When B2 caesium auride is calculated with PBE, the V/N is 40.6 A^3/atom. As measured, CsAu (Pm-3m) has a volume of 38.71 Å³/atom (diffraction).